First-principles data

Zr5PtFe4 (P4/mmm), spins alternating (110) planes by DFT-r2SCAN => total magnetic moment per atom 0.00 μ_B/atom
GdCuIn intermetallic (P-62m) by PBEsol+SOC => total magnetic moment per atom 2.38 μ_B/atom
CdMnSSe (Pmm2), ferromagnetically ordered by PBEsol+U+SOC => total magnetic moment per atom 1.25 μ_B/atom
barium vanadium fluoride (BaVF6) (R-3m) by GAM => total magnetic moment per atom 0.12 μ_B/atom
alpha-TiCl3 (R-3), on the lattice of VCl3 by TPSS => total magnetic moment per atom 0.25 μ_B/atom
Mn4Ru8SbAs3 (Pm-3m), -2.25% uniaxial strain parallel to [001] by BEEF-vdW => total magnetic moment per atom 1.00 μ_B/atom
Cs3CrO8 (I-42m) by RS-DDH => total magnetic moment per atom 0.08 μ_B/atom
L12 Fe3Pt (Pm-3m), under biaxial strain of +1% in the (111) plane by DFT-r2SCAN => total magnetic moment per atom 2.32 μ_B/atom [expt.: unstrained Fe0.75Pt0.25 (Pm-3m): saturation moment per atom 2.15 μB]
VNbTaO6 (P42nm), spins alternating (001) planes by DFT-PBEsol => total magnetic moment per atom 0.00 μ_B/atom
NiAlAsSe (R3m), constrained to the ZnAlAsSe lattice by BEEF-vdW (remark: doubtful) => total magnetic moment per atom 0.30 μ_B/atom
cesium rhodium oxide (Cs3RhO4) (I4/mmm) by vdW-DF2 => total magnetic moment per atom 0.25 μ_B/atom
Mn12Sn5 (R32), on the lattice of Mn12Ge5 by DFT-PBEsol => total magnetic moment per atom 0.85 μ_B/atom
CrPd8 (I4/mmm), spins alternating (110) planes by rVV10 => total magnetic moment per atom 0.00 μ_B/atom
molybdenum zirconium vanadium sulfide (MoZrVS6) (P3m1) by rev-vdW-DF2 => total magnetic moment per atom 0.11 μ_B/atom
cobalt magnesium germanide (Co4Mg3Ge) (P4/mmm), under 10 GPa by DFT-HSE06 => total magnetic moment per atom 0.54 μ_B/atom
scandium iridium cobalt germanide (ScIrCoGe) (F-43m), under 10 GPa by DFT-PBEsol => total magnetic moment per atom 0.25 μ_B/atom
wolframite-type NiMoO4 (P2/c), spins up-up-down by N12-SX => total magnetic moment per atom 0.11 μ_B/atom
barium nickel oxide (Ba3Ni2O6) (I4/mmm), under biaxial strain of -1.6% in the (100) plane by DFT-r2SCAN => total magnetic moment per atom 0.18 μ_B/atom
Ba3Ta2CrO9 (P-3m1), -2% uniaxial strain along [0001] by DFT-r2SCAN => total magnetic moment per atom 0.13 μ_B/atom
FeCoPdNi intermetallic (P2/m) by DFT-PBEsol => total magnetic moment per atom 1.39 μ_B/atom [expt.: FeCoPdNi (alloy, Fm-3m): saturation moment per atom 1.453 μB (50 K, isothermal magnetization)]
iron rhodium silicide (Fe3RhSi4) (R3) by DFT-PBEsol => total magnetic moment per atom 0.16 μ_B/atom
NiTe2O6F2 (P-3) by DFT-HSE06 => total magnetic moment per atom 0.18 μ_B/atom
Zn4NiMnGa2 intermetallic (P4/mmm) by HISS (remark: not the ground state) => total magnetic moment per atom 0.58 μ_B/atom
Ir5CoAl4 intermetallic (P4/mmm), under biaxial strain of +0.5% in the (001) plane by DFT-PBEsol => total magnetic moment per atom 0.28 μ_B/atom